Calculated properties

At the rSCAN level, fct CoPt (opposite spins on successive (100) layers) shows a magnetic moment per atom of 0.00 μB per atom. As measured, CoPt (P4/mmm) has a net moment of 1.2 μB/atom.
According to PET-OMat-S (machine-learned potential), Au₃AgIn (P3m1, No. 156) ((0001) plane strained biaxially by +2%) has a strain energy Es of 6.230 meV/atom and an average in-plane stress (σxx + σyy)/2 (tensile > 0) of 2.410 GPa.